HfNb2N3 (P-3m1) by DFT-PBE → volume per atom 11.1 Å^3/atom
ZrTaCN (P4/mmm), -0.8% uniaxial strain along [001] by DFT-r2SCAN → D(E) averaged from about 0.2 eV below to about 0.2 eV above EF 0.315 states/eV per atom, average Fermi velocity 9.151 10⁵ m/s, E(ε) − E(0) 1.495 meV per atom, uniaxial stress σ (positive in tension) -4.415 GPa
cubic GaLaO3, pressure: 6 GPa by MACE-MPA-0 (machine-learned potential) → volume per atom 11.6 Å^3/atom [lab value: GaLaO3 (Pnma) at ambient pressure: volume = 11.78 Å³/atom (diffraction)]
ordered Hf0.5Zr0.5O2 (P-4m2), -0.8% axial strain in the [001] direction by DFT-PBE → E(ε) − E(0) 0.706 meV per atom, uniaxial stress σ (positive in tension) -2.130 GPa
Ag2FeNi3O8 (R-3m) by DFT (LDA) → net spin moment 0.04 μ_B/atom
SrBaTi2O6 (P4/mmm) by DFT-PBEsol → volume per atom 12.2 Å^3/atom
ordered Hf0.5Zr0.5S0.5Se1.5 (P3m1), under biaxial strain of +0.75% in the (0001) plane by PBE+D3(BJ) → calculated E_gap 0.34 eV
ordered NbMoS3.5Se0.5 (P3m1) by PBE+D3(BJ) → E_form -1.05 eV/atom